Calculated properties

compound  symmetry  case  lab value  theory  remark  volume per atom [Å3/atom]
AlNiMoTa  F-43m, no. 216  uniaxially strained by +1.5% along [001]  -  DFT-r2SCAN  -  14.8
RbAuF6  R-3  -0.5% biaxial strain in the (0001) plane  -  DFT-PBEsol  -  16.0
IrCa6O  P-31m, no. 162  -  -  r²SCAN+rVV10  -  31.5
AgSe  I4/m, no. 87  -  -  DFT-r2SCAN  -  24.8
Zn2HgMgTeSe3  Cm, no. 8  -3% (001) biaxial strain  -  DFT-PBEsol  -  25.5
cubic perovskite BaLiH3  -  -  -  DFT-PBEsol  -  12.3
Pb3BaO4  Cmmm, no. 65  -  -  DFT-r2SCAN  -  18.6
NiAu6V  P4/mmm, no. 123  -  -  DFT-PBEsol  -  16.2
ordered Mg0.5Zn0.5Te  Pmn21, no. 31  uniaxially strained by +1% along [100]  -  DFT-HSE06  -  31.4
NiCoFe14  I4/mmm, no. 139  +2% (001) biaxial strain  -  DFT-PBEsol  -  11.2
WBaO4  Cmcm, no. 63  -  -  PET-OMAD-S (machine-learned potential)  -  14.0
Ni4AgSe8  F-43m  +2.4% uniaxial strain along [111]  -  DFT-r2SCAN  -  20.4
FeLiNa2H6  P-3m1, no. 164  parallel spin configuration  -  DFT-PBEsol  -  10.7
Al2Rh3Mo  P4/mmm, no. 123  uniaxially strained by +0.75% along [001]  -  DFT-HSE06  -  13.5
SnPb4S3Se2  I4/mmm, no. 139  under 2 GPa pressure  -  DFT-r2SCAN  -  26.5
Ba2CoZnO2S2  P3m1  +2.4% biaxial strain in the (0001) plane  -  DFT-PBEsol  -  20.7
FePd3Co2  Pmm2, no. 25  uniaxially strained by -0.5% along [001]  -  DFT-PBEsol  -  12.9
ordered Si0.5Ge0.5  P-4m2, no. 115  +1% (100) biaxial strain  -  Tersoff (force field)  -  21.6
Bi4AuPd3Sr2  P-4m2, no. 115  -  -  DFT-PBEsol  -  25.5
NiHfSi3  P2/m, no. 10  -  -  SevenNet-l3i5 (machine-learned potential)  -  14.8
Al2Se5  C2/m, no. 12  under 3 GPa pressure  -  r²SCAN+rVV10  -  22.6
H2MnO2  C2/m, no. 12  -3% (001) biaxial strain  unstrained H2MnO2 (P-3m1): volume 8.20 Å³/atom (300 K, diffraction)  rev-vdW-DF2  -  8.5
Hg3ZnTe4  Amm2  -  -  PBEsol+U  -  33.1
CrFe5Ga2  I4/mmm  -  -  PET-OMat-S (machine-learned potential)  -  11.4
C19H14F6N2  P-1  at 0.5 GPa  C19H14F6N2 (P-1) at ambient pressure: volume 10.38 Å³/atom (90 K, diffraction)  r²SCAN+rVV10  -  9.5
B19 TiAu  Pmma  -1.5% uniaxial strain along [010]  unstrained TiAu (Pm-3m): volume 17.23 Å³/atom (diffraction)  DFT-r2SCAN  -  16.8
Cu3WTi3  R3m, no. 160  -  -  SevenNet-0 (machine-learned potential)  doubtful: it relaxed to a cell whose proportions differ from the given one's by over 8%  14.9
ReMo3S6Te2  Imm2, no. 44  +1.5% (010) biaxial strain  -  rev-vdW-DF2  -  19.9
hcp Co  P63/mmc, no. 194  -  volume 11.07 Å³/atom (diffraction)  DFT-PBEsol  -  10.3
PtTiSi  Pnma, no. 62  -  -  r²SCAN+rVV10  -  14.7
NbAg3SeTe3  R3m, no. 160  50% unlike-species pairs, Cm ordering  -  DFT-HSE06  -  33.2
C10H8ClN3  P-1, no. 2  -  volume 10.36 Å³/atom (100 K, diffraction)  r²SCAN+D3(BJ)  -  10.1